Simulation summary

Calculations on Al$_3$PBiSb (P3m1) with DFT (PBEsol) (remark: without LO-TO splitting) yield an ω$_{max}$(Γ) of 416 cm-1.
Calculations on GaAs (P63mc) (on the lattice of InAs) with DFT (PBE) (remark: without LO-TO splitting) yield an ω$_{max}$(Γ) of 188 cm-1. Measurements on unstrained GaAs (F-43m) find a highest zone-centre phonon of 269.1 cm⁻¹ (polycrystal, 295 K, micro-Raman).